CaCl2 (calcium chloride) in Fm-3m, cubic by DFT-LDA (remark: doubtful: it includes the strain energy of another functional's geometry) -> formation enthalpy -2.61 eV per atom; vs experiment: CaCl2 (Pnnm): formation enthalpy -795.7 kJ/mol (298 K, experimental value from the JANAF tables)
AlGaB2Sb4 in Pmm2, orthorhombic by GGA-PBEsol -> bulk modulus B 72 GPa
rhombohedral boron nitride, under 4 GPa pressure by MN12-SX -> theoretical direct gap E_g,dir 6.369 eV; vs experiment: BN (hexagonal (h-BN), P63/mmc): smallest direct gap 6.4 eV (film, 300 K, photocurrent spectroscopy)
Ba4Se3Te in Pmmm, orthorhombic by GGA-PBEsol -> transverse elastic wave velocity in the polycrystal 2.033 km/s, elastic-constant Debye temperature T_D 202.3 K
Ga5As3Sb2 in R3m, rhombohedral by PET-MAD-S 1.6+D3(BJ) (machine-learned potential) -> formation enthalpy -0.32 eV per atom
AlInP2 in I-42d, tetragonal, +1.5% (001) biaxial strain by LAK -> theoretical direct gap E_g,dir 2.231 eV; vs experiment: Al0.5In0.5P (alloy, F-43m): smallest direct gap 2.69 eV (film, 5 K)
ScVO4 in P2/c by HSE -> theoretical band-gap energy 3.39 eV; vs experiment: ScVO4 (I41/amd): optical gap 3.49 eV (77 K, lowest band of the luminescence excitation spectrum)
Hf2H4SeS3 in Cm, monoclinic by HSE06+D3(BJ) (remark: doubtful: the cell may not be fully relaxed) -> frequency of the highest optical mode at Γ in the computed cell 4288 cm-1
SnRbH in P2_1/m, monoclinic by GGA-PBEsol -> CBM effective mass 0.14 m_e
ZrHf3N in Pm-3m, cubic by GGA-PBEsol -> formation enthalpy -0.81 eV per atom
YGe2NbO8 in I-4, tetragonal by GGA-PBEsol -> theoretical direct gap E_g,dir 2.968 eV
FeIrNi in I4mm by GGA-PBEsol -> near-Fermi-level density of states (DOS, window half-width ≈ 0.2 eV) 1.231 states/eV per atom, mean Fermi speed 3.214 10⁵ m/s, spin polarization near the Fermi level 7.89 %, arithmetic mean of the Voigt and Reuss shear moduli 128.6 GPa, aggregate Young's modulus Y (VRH) 329.3 GPa, C11 460.8 GPa
Sn2Ge2S3Se in Cm, -1% biaxial strain in the (001) plane by GGA-PBEsol (remark: without LO-TO splitting) -> highest Γ-point phonon frequency 229 cm-1
Ca3ZnN2O in P4/mmm by HSE -> theoretical direct gap E_g,dir 2.146 eV
BeKSb in P6_3/mmc, hexagonal by r2SCAN+SOC -> theoretical band-gap energy 0.88 eV
AlGaNAs in P3m1, trigonal, under 9 GPa pressure by r²SCAN -> volume 15.3 Å³/atom
Pt3Ag in Cmmm by PET-OMat-S (machine-learned potential) -> lowest optical phonon frequency at Γ (imaginary shown as negative) 74.80 cm-1
AuSr2O2F in R-3m, rhombohedral by TASK (remark: doubtful) -> CBM effective mass 0.76 m_e
LuYGe2O7 in C2, monoclinic by r2SCAN+D3(BJ) (remark: doubtful: the cells may differ in a second way, such as a distortion that only some of them made, so their differences needn't come from the stated change) -> average electronic part of the relative permittivity 3.323
NbLaBa2O6 in I4/m, tetragonal, +1.6% [100] uniaxial strain by HSE -> theoretical band-gap energy 4.58 eV
Ga3Pd2Ca in P6/mmm, hexagonal by GGA-PBEsol -> near-Fermi-level density of states (DOS, window half-width ≈ 0.2 eV) 0.482 states/eV per atom, arithmetic mean of the Voigt and Reuss shear moduli 47.16 GPa, aggregate Young's modulus Y (VRH) 122.8 GPa, C11 149.4 GPa, C12 63.21 GPa, C13 76.24 GPa
TiNb2Zr3N6 in P3m1, trigonal by BLYP -> near-Fermi-level density of states (DOS, window half-width ≈ 0.4 eV) 0.343 states/eV per atom
GeSi7 in P-4m2, -4.5% uniaxial strain along [001] by Tersoff (force field) -> energy relative to the unstrained structure 11.94 meV per atom, σ (uniaxial, tension positive) -4.018 GPa
Rh3Ru in P6_3/mmc, hexagonal by GGA-PBEsol -> phonon-limited basal-plane resistivity at 300 K 14.01 uOhm cm, phonon-induced electrical resistivity in the c direction at 300 K 9.304 uOhm cm, λ 0.491, electronic MFP λ_e (T = 300 K) 4.396 nm